Calculated properties

* K₂CdZnBi₂(112̄0) (P6̄m2, No. 187), film 9.6 angstroms in thickness: PBE (remark: doubtful: it includes the strain energy of another functional's geometry) surface formation energy 0.29 J/m^2
* Sb2Se3 (Pnma), sheet, 1 layer: PET-MAD-S 1.6+D3(BJ) (machine-learned potential) energy of cleavage 0.44 J/m^2
* orthorhombic CsPbBr₃: PBEsol length of lattice vector a 9.689 angstrom, lattice parameter b 4.548 angstrom, c-axis length 16.67 angstrom, mass density 5.243 g/cc, mean NN distance 3.087 angstrom, minimum interatomic distance 2.859 angstrom [expt.: a = 5.874 Å (perovskite, on the paper's own axes), density = 4.86 g/cm³ (orthorhombic)]
* InGa₃Al₂N₆ (P4̄m2, No. 115), cadmium-on-indium substitution (Cd_In), 1 in every 4 substituted: PBEsol theoretical largest spacing between adjacent energy levels near the Fermi level 1.272 eV, theoretical E_gap (HOMO-LUMO) 0.000 eV
* AuSn₂(001) (I4/mmm, No. 139), film 6.5 angstroms in thickness: rev-vdW-DF2 electron work function 4.36 eV
* Sn2GeSi3N8 (Pm): PET-OMAD-S (machine-learned potential) volume per atom 12.6 Å³/atom
* ZrFe₆Ge₆ (P6/mmm, No. 191): MACE-MPA-0 (machine-learned potential) ΔH_f -0.26 eV per atom
* HfZrSe₂Te₂ (Pm, No. 6): rev-vdW-DF2 (remark: doubtful: it includes the strain energy of another functional's geometry) ΔH_f -1.10 eV per atom
* Ge(001), d_slab = 14.4 Å, hydrogen termination: PBEsol conduction band minimum below the vacuum level 4.11 eV
* rutile-type SiO₂, neutral silicon monovacancy (V_Si), 24-atom simulation cell: PBE (remark: doubtful: the moment doesn't fit the electron count, so bands are partly filled on this k-mesh) net magnetic moment of the simulation cell (spin only) 3.52 Bohr magnetons, largest local magnetic moment (spin contribution) 0.522 Bohr magnetons
* W3MoS8 (P-6m2), neutral S vacancy (site 1 of 4), 48-atom cell, from the pure elements: PBE+D3(BJ) defect formation enthalpy ΔH_f 3.48 eV
* Sn₂Ge₅Si₅ (Pm, No. 6), neutral germanium monovacancy (V_Ge) (site 3 of 5), 24-atom supercell, referenced to the pure elements: PBEsol (remark: doubtful) defect formation enthalpy ΔH_f 2.31 eV
* CrSiTe3 (R-3): LDA (VWN) theoretical VBM–CBM gap 0.49 eV [expt.: band gap = 0.4 eV (layered rhombohedral R-3, single crystal, 300 K, UV-visible absorption)]
* WMoS₂Se₂ (Pm, No. 6), tantalum-on-molybdenum substitution (Ta_Mo) (site 2 of 2), 1 in every 4 substituted: PBE+D3(BJ) theoretical E_gap (HOMO-LUMO) 0.000 eV
* WMoSe₄ (Pmmn, No. 59): optB88-vdW volume per atom 21.6 Å³/atom
* LuPd3 (Pm-3m), Ni substituting for Pd, 1 in 24: PBEsol (remark: doubtful) electronic DOS in a window of about ±0.4 eV centered on the Fermi energy 0.516 states/eV per atom, near-E_F spin polarization -9.78 %, net magnetic moment of the simulation cell (spin only) 0.705 Bohr magnetons, largest local magnetic moment (spin contribution) 0.364 Bohr magnetons